First-principles data

AgNaSn2Cl6 (R3) by r²SCAN => formation energy from the elements -1.22 eV/atom
tetragonal Ga₄AlN₄As (I4̄m2) by MACE-MPA-0 (machine-learned potential) (remark: doubtful: it relaxed to a cell whose proportions differ from the given one's by over 8%) => atomic volume 13.3 A^3/atom
orthorhombic AlTi (Cmme) by LAK => N(E) within ~0.2 eV of E_F 0.904 states/eV per atom, Fermi velocity averaged over the Fermi surface 2.635 10⁵ m/s
B19 WIr, +0.75% biaxial strain parallel to (100) by r²SCAN => largest Ir–ligand distance in the first coordination shell 2.826 angstrom, strain component in the direction normal to (100) -0.471 %
LaCaPtAl (R3m) by HSE => N(E) within ~0.2 eV of E_F 0.773 states/eV per atom
orthorhombic CuCrO₂ (Cmcm), under uniaxial strain of +3% in the [100] direction by optPBE-vdW => largest atomic spin magnetic moment 2.750 Bohr magnetons, total energy per atom referenced to zero strain 5.724 meV/atom, stress along the uniaxial loading direction (positive for tension) 5.711 GPa; vs observed: CuCrO2 (R-3m): ordered moment 2.8 μB (for Cr, give or take 0.2, the largest moment of an elliptical helix, at 5 K, by neutron diffraction, on a single crystal)
VMnAl2 (Imm2) by HISS => calculated VBM–CBM gap 0.00 eV
cubic KTaO₃ (Pm3̄m), under uniaxial strain of -2% in the [111] direction by LDA => total energy per atom referenced to zero strain 4.327 meV/atom, stress along the uniaxial loading direction (positive for tension) -5.308 GPa
orthorhombic HfRh₂Ga (Immm) by r²SCAN => N(E) within ~0.4 eV of E_F 0.274 states/eV per atom
ScInS2 (P63/mmc) by r²SCAN => calculated VBM–CBM gap 0.67 eV
hexagonal HfAgIn (P6₃/mmc) by HISS => calculated VBM–CBM gap 0.00 eV
CuGaC4N4 (P-43m) by GGA-PBEsol => low-frequency dielectric constant 3.4
TiHfAu (P4/nmm) by SCAN => N(E) within ~0.2 eV of E_F 1.006 states/eV per atom
monoclinic MgV₂O₆ (C2/m) by PET-OMat-S (machine-learned potential) (remark: without LO-TO splitting) => highest-frequency Γ mode without LO–TO splitting 961 cm^-1; vs observed: highest zone-centre phonon 925 cm⁻¹ (powder, Raman)
monoclinic ScNbO₄ (C2/m) by LDA (remark: doubtful: it includes the strain energy of another functional's geometry) => formation energy from the elements -3.36 eV/atom
monoclinic RuPSe (P2₁/c), pressure: 12 GPa by N12-SX => calculated VBM–CBM gap 0.96 eV
cubic AgSn₂ (Fm3̄m), +0.8% biaxial strain parallel to (111) by MS-B86bl => atomic volume 25.3 A^3/atom
cubic Rb₂NaAlCl₆ (Fm3̄m) by HSE => calculated lowest direct band-gap energy E_dir 5.622 eV, optical transition energy (median) 11.71 eV
orthorhombic Ag₂GeSe₂Te (Imm2) by PET-OMAD-S (machine-learned potential) => modulus of rigidity (Hill average) 11.77 GPa, isotropic Young's modulus in the Voigt–Reuss–Hill (VRH) scheme 32.76 GPa, isotropic Poisson ratio (VRH) 0.391, longitudinal sound velocity v_l (polycrystalline) 3.336 km s⁻¹, isotropic aggregate V_S 1.409 km s⁻¹, elastic Debye temperature θ_D 158.5 K
monoclinic KSeO₂F (P2₁/m), under uniaxial strain of -0.8% in the [100] direction by G0W0+BSE => binding energy E_bind of the lowest momentum-direct exciton 2.556 eV, energy of the lowest optically active exciton 4.574 eV, n(589 nm) with excitonic effects 1.587
tetragonal RuAl₂ (I4/mmm), under uniaxial strain of +2.25% in the [001] direction by r²SCAN => total energy per atom referenced to zero strain 4.578 meV/atom, stress along the uniaxial loading direction (positive for tension) 4.659 GPa
trigonal Y₂CN₂O₂ (P3̄m1), -1.5% biaxial strain parallel to (0001) by DD-RSH-CAM => calculated VBM–CBM gap 6.28 eV
cubic MgTiRhIn (F4̄3m), in the MgTiRhAl lattice by evGW0@r²SCAN => calculated lowest direct band-gap energy E_dir 1.628 eV
Mg5HgO6 (C2/m) by r²SCAN => hole conductivity effective mass (directional harmonic mean) 1.179 m₀
cubic ScCu₄Cd (F4̄3m), +1.2% biaxial strain parallel to (110) by PET-MAD-S 1.6 (machine-learned potential) => lowest zone-center optical phonon frequency (negative if imaginary) 114.5 cm^-1
LiCu3 (Pm-3m) by rev-vdW-DF2 => N(E) within ~0.2 eV of E_F 0.352 states/eV per atom
trigonal CdZrSeO₆ (P312) by GGA-PBEsol => atomic volume 12.4 A^3/atom
monoclinic Cs₃RbAuI₂Cl (Pm) by GGA-PBEsol => mean clamped-ion dielectric constant 3.045, zero-frequency electronic refractive index (directional average) 1.745
Mg3IrAu2 (P4/mmm) by r²SCAN+D3(BJ)-ATM => formation energy from the elements -0.54 eV/atom
cubic Ba₂HfZrO₆ (Fm3̄m) by HSE => calculated lowest direct band-gap energy E_dir 4.917 eV
tetragonal CsLiI₂ (P4/nmm), under uniaxial strain of +1.5% in the [001] direction by GW (G0W0 from r²SCAN) => calculated VBM–CBM gap 5.59 eV
hafnon (HfSiO₄), +2% (110) biaxial strain, out-of-plane dimension fixed by LDA => total energy per atom referenced to zero strain 13.56 meV/atom, half-trace of the in-plane stress tensor (compression negative) 10.73 GPa